First-principles data

- MgAgCl₃ [P3̄1m, #162]: PBE0 theoretical minimum vertical band gap 5.430 eV
- NaCdI₃ [R3̄, #148], under biaxial strain of +2% in the (0001) plane, other dimensions fixed: PBEsol+D3(BJ) theoretical minimum vertical band gap 2.245 eV
- CsRbLi₂SnO₄ [P1̄, #2]: TASK theoretical minimum vertical band gap 4.650 eV
- stannite-type Cu₂CdGeTe₄, sheared by +3% between the [110] and [001] axes: HSE06 theoretical minimum vertical band gap 0.678 eV, E(ε) − E(0) 1.870 meV per atom, shear component of the stress tensor 0.960 GPa
- calcium silicon nitride [P4/nmm, #129]: r2SCANh theoretical minimum vertical band gap 1.951 eV, median energy of optical transitions 9.336 eV; vs experiment: CaSiN2 (orthorhombic, Pbca): optical gap 4.16 eV (powder, diffuse reflection spectrum)
- ordered Ta₁.₅Nb₀.₅O₅ [P1, #1], under uniaxial strain of +3% in the [100] direction, other dimensions fixed: evGW0@r2SCAN theoretical minimum vertical band gap 4.763 eV
- Ca2Hf2ZrO8 [C2/m]: evGW0@PBEsol theoretical minimum vertical band gap 6.526 eV
- ordered W₀.₇₅Mo₀.₂₅O₃ [Pmm2, #25]: LAK theoretical minimum vertical band gap 0.863 eV
- BaCu₂O₄ [I4₁/a, #88]: HSE06 theoretical minimum vertical band gap 2.183 eV
- silver phosphate [P4̄3n, #218], under uniaxial strain of +1.6% in the [001] direction, other dimensions fixed: TASK theoretical minimum vertical band gap 1.435 eV
- C₆H₈F₄Hg₂N₂ [P1̄, #2]: DD-RSH-CAM theoretical minimum vertical band gap 5.774 eV
- ordered Hf₀.₇₅Zr₀.₂₅S₂ [R3̄m, #166]: TASK theoretical minimum vertical band gap 1.711 eV
- Ba₄BiTe₂I [I4/mmm, #139]: GW (G0W0@r2SCAN) theoretical minimum vertical band gap 1.484 eV
- C₁₄H₈S₂ [P2₁/c, #14]: r2SCAN+D3(BJ) theoretical minimum vertical band gap 2.789 eV; vs experiment: optical gap 3.25 eV (powder, absorption edge in diffuse reflectance)
- Cs₄RbAuO₂Se [P4/mmm, #123]: WC theoretical minimum vertical band gap 1.329 eV
- Ge2H2Cl4 [P21/c]: HSE06+D3(BJ) theoretical minimum vertical band gap 5.429 eV